DFT results

At the DFT (PBE) level, calcium disilicide (P4332, No. 212) (at the lattice parameters of SrSi2) shows a modulus of rigidity (Hill average) of 16.12 GPa, a Young's modulus E in the Hill approximation of 43.04 GPa, a C11 of 52.91 GPa, a C12 of 38.68 GPa, a C44 of 27.61 GPa and a Hill-averaged Poisson ratio of 0.335.
According to DFT (PBEsol), Cr3Si (Fm-3m) (+1% biaxial strain in the (110) plane) has a ρ_calc of 6.693 g/cm3, a mean NN distance of 2.441 Å, a minimum first-shell distance around Cr of 2.440 Å, a longest Cr bond length in the first coordination shell of 2.474 Å and an εzz (z normal to the (110) plane) of -0.765 %. Measurements on unstrained Cr3Si (A15, Pm-3n) find a density of 6.52 g/cm³ (pycnometric).
According to DFT (PBE), LaCoAl2 (Cmmm) (+1% biaxial strain in the (001) plane) has a calculated band gap of 0.00 eV.
At the CHGNet 0.3.0 (machine-learned potential) level, ZrHfGe2O8 (C222, No. 21) shows a lowest ω_opt(Γ) (< 0 if imaginary) of 70.23 1/cm.
At the PET-OMat-S (machine-learned potential) level, Nb4BPTe2 (P-3m1) (+0.75% biaxial strain in the (0001) plane) shows a V/N of 18.5 Å³/atom.
According to PET-OMAD-S (machine-learned potential), ordered Hf0.5Ti0.5N (Pmmn, No. 59) ((001) biaxial strain, ε = -0.75%) has a ΔE vs. the undeformed cell of 1.998 meV/atom and a mean in-plane stress σ∥ (positive = tensile) of -4.105 GPa.
At the DFT (PBE) level, NiPtFe2 (C2/m, No. 12) shows a V/N of 12.8 Å³/atom.
At the PET-OMat-S (machine-learned potential) level, In2Co6Mn3Sb (P-3m1, No. 164) shows a lowest ω_opt(Γ) (< 0 if imaginary) of 78.91 1/cm.
According to r²SCAN+rVV10, CoMoTi (Ima2, No. 46) has a density of states N(E) averaged over approximately EF ± 0.2 eV of 0.980 states/eV per atom.
According to DFT (PBE), ordered Ta0.75Nb0.25P (Pmm2, No. 25) has a V/N of 16.0 Å³/atom.
According to optB88-vdW, a nanosheet of ordered MnSe0.5Te0.5 (remark: not the ground state; doubtful) has an E_vac − EF of 5.09 eV.
At the DFT (PBEsol) level, hexagonal cadmium(II) telluride (remark: without LO-TO splitting) shows a highest phonon wavenumber at q = 0 (without LO–TO splitting) of 145 1/cm. Experiment gives CdTe (F-43m) a highest zone-centre phonon of 141 cm⁻¹ (Raman scattering).
At the DFT (PBEsol) level, Zn4Se3S (Pm-3m) shows a density of states N(E) averaged over approximately EF ± 0.2 eV of 0.262 states/eV per atom.
At the r2SCAN meta-GGA level, Ti2SrCaO6 (P4mm, No. 99) shows a calculated band gap of 2.27 eV.
According to DFT-LDA, Al2B2N3As (Pmm2, No. 25) (at the lattice parameters of Al2B2N3P) has a calculated min. direct gap of 1.417 eV.
According to r2SCAN meta-GGA, KNbO3 (Amm2) has a calculated band gap of 2.60 eV.